DFT results

| formula | space group | case | theory | result | experimental value |
|---|---|---|---|---|---|
| PSSi | Pbam | temperature: 300 | HSE06 | lattice contribution to the thermal conductivity at 300 K, maximum over all directions (Boltzmann transport, HSE06) 29.07 W m⁻¹ K⁻¹; κL,avg (300 K, isotopically pure, BTE, HSE06) 16.59 W m⁻¹ K⁻¹; relative weight of the four-phonon channel in the scattering of phonons that carry heat, from HSE06-based Boltzmann transport at 300 K 16.6 %; HSE06 BTE mean free path Λ50 at 50% thermal conductivity accumulation at 300 K 46.9 nm; κL along a at 300 K (HSE06, BTE) 10.10 W m⁻¹ K⁻¹; bb component of the lattice thermal conductivity tensor at 300 K (BTE with HSE06 force constants) 10.09 W m⁻¹ K⁻¹ | - |
| FeKO4Pt | P21/m | - | r2SCAN+U | MFP above which phonons contribute half of κL at 300 K from the Boltzmann transport equation with r²SCAN+U 33.4 nm; r2SCAN+U BTE 4ph share of heat-carrying phonon scattering at T = 300 K 10.0 % | - |
| Sr5Al2Sb6 | Pbam | temperature: 300 | r2SCAN+rVV10 | κL along c at 300 K (r2SCAN-BTE) 2.54 W m⁻¹ K⁻¹ | Sr5Al2Sb6 (Pnma): thermal conductivity 0.882 W/(m K) (polycrystal, 317 K, less the electrons' part) |
| O6SnTa2 | P2/c | - | r²SCAN | mean atomic volume 15 Å³ per atom | O6SnTa2 (Cc): volume 12.85 Å³/atom (diffraction) |
| Ba2C3FLi | P4/mbm | - | HSE06 | computed smallest direct gap 1.96 eV | - |
| HfZr | P-6m2 | - | r²SCAN | ΔEf 0.0 eV atom⁻¹ | - |
| Cu4Zn | I4/m | - | r²SCAN | ΔEf -0.1 eV atom⁻¹ | - |
| Ge8S3Tl4 | R-3m | - | HSE06 | computed smallest direct gap 0.62 eV | - |